vdW-DF2 predicts that rhombohedral Sb$_{2}$Te$_{3}$ (R-3m, #166) has a bulk elastic modulus of 21 GPa. Experimentally, it has a bulk modulus of 36.1 GPa (alpha, rhombohedral, powder, equation of state from earlier experiments).

r²SCAN0 gives Eu$_{2}$W$_{3}$O$_{12}$ (C2/c, #15) a theoretical minimum direct band gap of 4.81 eV.

PBE+D3 predicts that bismuthinite (Bi$_{2}$S$_{3}$) (remark: without LO-TO splitting) has a top zone-centre optical mode of 291 cm^-1.

G0W0@r²SCAN, plus r²SCAN's shift by spin-orbit coupling gives KInSe2 (C2/c) (on the r2SCAN+rVV10 structure) a theoretical band gap of 3.04 eV. Measurements on KInSe2 (C2/c) find a band gap of 2.71 eV (film, UV/visible spectroscopy).

PBE0 gives NaIn(TeO$_{3}$)$_{2}$ (Pbca, #61) (using the r²SCAN-relaxed structure) a theoretical band gap of 5.07 eV.

PBE0 gives KF (Fm-3m, #225) (using the r²SCAN-relaxed structure) a theoretical band gap of 9.04 eV. Measurements on KF (Fm-3m) find a band gap of 11.0 eV.

revTPSS predicts that zinc-blende GaN (F-43m, #216) has an a of 4.528 angstrom. When it is measured, a = 4.52 Å (cubic, 300 K).

SCAN predicts that ErSi (Cmcm, #63) has a ΔH$_{f}$ of -0.85 eV/atom.

r2SCAN gives NaCl (remark: without LO-TO splitting) a top zone-centre optical mode of 174 cm^-1. Experimentally, NaCl (Fm-3m) has a highest zone-centre phonon of 164 cm⁻¹ (film, far-infrared transmission).

PBE+D3 predicts that Zr2InC MAX phase (P63/mmc) has a C33 of 236 GPa, a C44 of 80.6 GPa and a C66 of 99.0 GPa.

r²SCANh gives IrSi3 (P63mc) a net magnetic moment μ of 0.09 μB per atom.

r²SCAN with spin-orbit coupling predicts that cubic pyrochlore AgSbO$_{3}$ (using the r²SCAN-relaxed structure) has a theoretical band gap of 0.82 eV. Experiment gives it a band gap of 2.3 eV (powder, spectroscopic ellipsometry).